We ran WC on orthorhombic VIr (under uniaxial strain of -0.5% in the [100] direction) (remark: doubtful: the average over energy may be far from the value at the Fermi level itself, and can even change the other way) and found that its electronic density of states near the Fermi level (within about 0.2 eV) is 0.638 states/eV per atom.
We ran HSE06 hybrid DFT on NbNi₂Si₃ [P4̄m2] (keeping the VNi₂Si₃ lattice) and found that its electronic density of states near the Fermi level (within about 0.2 eV) is 0.295 states/eV per atom.
We ran HSE06 hybrid DFT on PtRh3 [Cmmm] (on the lattice of PtPd3) and found that its electronic density of states near the Fermi level (within about 0.2 eV) is 0.982 states/eV per atom and its mean Fermi velocity ⟨v_F⟩ is 5.814 10⁵ m/s.
When TiGaAl₂ [I4/mmm] (keeping the ZrGaAl₂ lattice) is calculated with r2SCAN-L, the electronic density of states near the Fermi level (within about 0.2 eV) is 0.421 states/eV per atom and the mean Fermi velocity ⟨v_F⟩ is 5.098 10⁵ m/s.
When HfTiAl2 [P4/mmm] is calculated with MS-PBEl, the electronic density of states near the Fermi level (within about 0.2 eV) is 0.750 states/eV per atom and the mean Fermi velocity ⟨v_F⟩ is 4.399 10⁵ m/s.
We ran DFT (PBEsol) on Fr₂AgCl₅ [P4/mmm] and found that its electronic density of states near the Fermi level (within about 0.2 eV) is 0.492 states/eV per atom, its shear modulus (VRH average) is 6.86 GPa, its VRH-averaged elastic modulus E is 17.19 GPa, its elastic modulus C11 is 19.26 GPa, its elastic modulus C12 is 3.43 GPa and its elastic modulus C13 is 8.93 GPa.
When Zr₂IrPtCu₂Al₂ [P4̄m2] is calculated with WC, the electronic density of states near the Fermi level (within about 0.2 eV) is 0.569 states/eV per atom.
When Ag3As [Pmmn] is calculated with HSE12, the electronic density of states near the Fermi level (within about 0.2 eV) is 0.112 states/eV per atom.
When Sr₂PtAl₂Ga [P6̄m2] is calculated with OFR2, the electronic density of states near the Fermi level (within about 0.2 eV) is 0.670 states/eV per atom.
We ran TM on TaGeSb [P4/nmm] and found that its electronic density of states near the Fermi level (within about 0.2 eV) is 0.279 states/eV per atom.
When B19 TiAu martensite ((001) in-plane biaxial strain of +0.5%) is calculated with AM05, the electronic density of states near the Fermi level (within about 0.2 eV) is 1.108 states/eV per atom, the mean Fermi velocity ⟨v_F⟩ is 2.871 10⁵ m/s, the near-E_F spin polarization is 10.13 %, the largest atomic spin magnetic moment is 0.403 μ_B, the elastic strain energy is 0.748 meV/atom and the ⟨σ_∥⟩ (tension positive) is 1.202 GPa. When unstrained TiAu (orthorhombic Pmma) is measured, the ordered moment is 0.15 μB (for Ti, neutron diffraction).
We ran DFT (PBEsol) on CoNiAl₂ [P4/mmm] (keeping the CoNiZn₂ lattice) and found that its electronic density of states near the Fermi level (within about 0.2 eV) is 0.406 states/eV per atom and its mean Fermi velocity ⟨v_F⟩ is 5.174 10⁵ m/s.
We ran HSE12 on ZrPtPd₂ [P4/mmm] (remark: doubtful: the average over energy may be far from the value at the Fermi level itself, and can even change the other way) and found that its electronic density of states near the Fermi level (within about 0.2 eV) is 0.150 states/eV per atom and its mean Fermi velocity ⟨v_F⟩ is 5.091 10⁵ m/s.
When RhPtAl₂ [Pmmm] is calculated with optB88-vdW, the electronic density of states near the Fermi level (within about 0.2 eV) is 0.303 states/eV per atom and the mean Fermi velocity ⟨v_F⟩ is 7.354 10⁵ m/s.
When HfTa₃C₄ [Pm3̄m] is calculated with OFR2, the electronic density of states near the Fermi level (within about 0.2 eV) is 0.283 states/eV per atom.
We ran HISS on Ti₃NbC₂N₂ [P4mm] and found that its electronic density of states near the Fermi level (within about 0.2 eV) is 0.282 states/eV per atom.